Within r²SCAN, WPt6In in P4/mmm is found to have a lattice parameter a of 3.965 Å and a c-axis lattice parameter of 8.019 Å.
Within GGA-PBEsol, a C_B center in W2NiB2 in Immm, #71 (site fraction 1/14) is found to have a DOS within ~0.4 eV of EF of 0.316 states/eV per atom.
Within GGA-PBEsol, the (110) TiMnFePt surface in F-43m, #216 (film thickness 8.5 Å) (remark: doubtful) is found to have a workfunction of 4.62 eV.
Within SevenNet-0 (machine-learned potential), Ti4Ni3Ag5Al4 in P-43m, #215 is found to have an atomic volume of 15.4 A^3/atom.
Within r2SCAN+rVV10, PbGeSn2Se3Te in Amm2 is found to have an atomic volume of 27.5 A^3/atom.
In experiments on Cu2O (Pn-3m), the ionisation energy is 5.4 eV. the (110) Cu2O surface in Cmcm, #63 (film thickness 13.1 Å) was studied in r2SCAN+rVV10, where its E_vac − E_VBM equals 5.52 eV.
Within HSE06, a Cr_Mg center in α-Mg3N2 (site fraction 1/24) is found to have a lattice parameter a of 9.917 Å, an average bond length at the dopant site (4 nearest neighbors) of 2.163 Å and a volumetric strain based on volume per atom of -0.073 %.
Experiment gives Ge2SSe (alloy, Pnma) an ionisation energy of 5.6 eV (XPS). A sheet of Ge2SSe in P21/c (2 layers) was studied in rev-vdW-DF2, where its E_vac − E_VBM equals 4.96 eV.